DFT results

crystal; space group; case; functional; remark; result; lab value
NiAuTe; No. 216; -; PBEsol; -; heat of formation 0.0 eV/atom; -
KRbMg3GeP4; P2; -; EV93; doubtful; hole effective mass mh* harmonically averaged over directions 0.958 m0; -
hexagonal CdS; -; uniaxial strain ε = +1% along [0001]; PBEsol; -; volume 25 Å^3/atom; unstrained CdS (P63mc): volume = 25.12 Å³/atom (diffraction)
TiTaZrAl5; No. 123; -; AM05; -; heat of formation -0.4 eV/atom; -
BaGeAs2O8; No. 12; +0.5% (001) biaxial strain; r2SCAN; -; calculated energy band gap 3.8 eV; -
MgTiPdIn; No. 216; -; HSE06; -; heat of formation -0.4 eV/atom; -
Ba2NiGe; R3m; -; HSE12; -; calculated energy band gap 0.0 eV; -
Ag4Al; Immm; -; SCAN; doubtful: it includes the strain energy of another functional's geometry; heat of formation -0.1 eV/atom; -
Ga3VO7; No. 160; -; r2SCAN; -; ε(0) 10; -
Cs2MgTiTe4; No. 121; -; HSE06; -; "calculated minimum direct band gap 2.253 eV; hole effective mass mh* harmonically averaged over directions 1.169 m0"; -
LiIrS2; No. 164; -; mBEEF; -; volume 15 Å^3/atom; -
VNb3CN3; No. 156; -; SevenNet-l3i5 (machine-learned potential); -; "elastic stiffness constant C44 103.3 GPa; νH 0.309; isotropic aggregate VP 8.338 km s⁻¹; vt (polycrystal) 4.381 km s⁻¹; θD^el 662.2 K"; -